Calculated properties

Ga1 Hg1 Se1 Te1 in P-6m2 was studied in DFT-LDA (remark: doubtful: it includes the strain energy of another functional's geometry), where its heat of formation equals -0.12 eV/atom.

N3 P1 Si1 in Amm2 was studied in DFT-LDA, where its volume per atom equals 10.7 Å^3/atom.

C1 N3 Nb4 in Pm (-1.5% biaxial (100) strain at constant perpendicular cell length) was studied in GGA-PBE, where its electronic DOS in a window of about ±0.2 eV centered on the Fermi energy equals 0.432 states/eV per atom, its strain energy equals 11.05 meV atom⁻¹ and its mean in-plane stress σ∥ (positive = tensile) equals -9.850 GPa.

Within PET-OMAD-S+D3(BJ) (machine-learned potential), Sb1 Sc1 Se2 Te1 in R3m is found to have a bulk elastic modulus of 52 GPa.

B1 Na3 S3 in C2/c (strained +1.5% in shear between [001] and [010]) was studied in PBEsol+D3, where its calculated direct band gap equals 2.595 eV.

Within PET-OMat-S (machine-learned potential), a sheet of Br3 Cl3 V2 is found to have a lowest ω_opt(Γ) (< 0 if imaginary) of 65.98 cm^-1.

Pd2SiGe in P21 (-2% uniaxial strain along [010]) was studied in PET-MAD-S 1.6 (machine-learned potential), where its volume per atom equals 15.4 Å^3/atom.

Within SevenNet-0 (machine-learned potential), Li1 Ni1 O7 P2 in C2 ((100) in-plane biaxial strain of +0.8%) is found to have a volume per atom of 11.1 Å^3/atom.

Within PET-OMAD-S (machine-learned potential), O4 Ti1 W1 in Pmn2_1 ((001) in-plane biaxial strain of +1%) is found to have a strain energy of 1.919 meV atom⁻¹ and a mean in-plane stress σ∥ (positive = tensile) of 2.921 GPa.

O4 Si1 Ti1 in Ima2 (at 3 GPa) was studied in GGA-PBEsol (remark: doubtful), where its harmonic mean of the directional hole effective masses equals 1.808 m₀.

Within GGA-PBEsol, As3 Ga4 Sb1 in P-43m is found to have a mass per unit volume of 5.376 g/cm^3, an average nearest-neighbor distance of 2.490 Å, a unit-cell edge length a of 5.781 Å and a mean Sb-site bond distance (CN = 4) of 2.587 Å.

Ge3 La1 Rh1 in I4mm was studied in GGA-PBEsol, where its product of resistivity and electron mean free path along the c direction equals 18.73 10⁻¹⁶ Ω m².

Ag1 Br1 Cl1 Na1 in R3m ((0001) in-plane biaxial strain of +1%) was studied in PBE+D3, where its volume per atom equals 24.0 Å^3/atom.

Pt1 S2 Se2 Sn1 in Pm was studied in PBE+D3(BJ), where its calculated band gap equals 0.00 eV.

Within HSE06 hybrid DFT, Fe1 La2 O6 Sc1 in P4/mmm is found to have a calculated band gap of 0.00 eV.

A sheet of Mo1 S4 W1 (uniaxial Δa/a0 = +3.2% at fixed transverse dimensions, with a the shortest lattice vector) was studied in GFN1-xTB (tight binding) (remark: without LO-TO splitting), where its highest Γ-point phonon frequency equals 423 cm^-1.

Within PET-OMat-S (machine-learned potential), Si2N2O in Cmc21 (-2.4% uniaxial strain along [010]) is found to have a strain energy of 4.582 meV atom⁻¹ and an axial stress under uniaxial loading (tensile positive) of -5.253 GPa.

Within PET-MAD-S 1.6 (machine-learned potential), Bi1 Cl1 Li1 P1 in Pmn2_1 is found to have a bulk elastic modulus of 22 GPa.

Within PET-MAD-S 1.6 (machine-learned potential), Ge1 Sc2 Se2 Te2 in R3m is found to have a heat of formation of -0.54 eV/atom.

Within GGA-PBEsol, a sheet of Se4 Sn1 Zr1 (+2% in-plane biaxial strain) is found to have a WF of 5.99 eV.

Cu2GaAlO4 in P-3m1 (+2.4% biaxial strain in the (0001) plane) was studied in GGA-PBEsol, where its unit-cell edge length a equals 2.981 Å, its cell length c equals 11.26 Å, its mass per unit volume equals 5.511 g/cm^3, its average nearest-neighbor distance equals 1.879 Å, its shortest Cu–neighbor distance in the first coordination shell equals 1.845 Å and its maximum distance from Cu to its first-shell neighbors equals 1.849 Å.

Within LAK, Mo1 Ta1 in Cmmm (strained +2.4% in shear between [100] and [010]) is found to have an electronic DOS in a window of about ±0.2 eV centered on the Fermi energy of 0.749 states/eV per atom, a mean Fermi speed of 6.215 10⁵ m/s, a strain energy of 0.876 meV atom⁻¹ and a shear stress σs of 0.743 GPa.

In the lab, Sc (P63/mmc) shows a volume of 24.97 Å³/atom (diffraction). Within RPBE, Sc in Im-3m is found to have a volume per atom of 25.7 Å^3/atom.

Within MACE-MPA-0 (machine-learned potential), Al3 Cu3 Pt2 in P-6m2 is found to have a volume per atom of 15.0 Å^3/atom.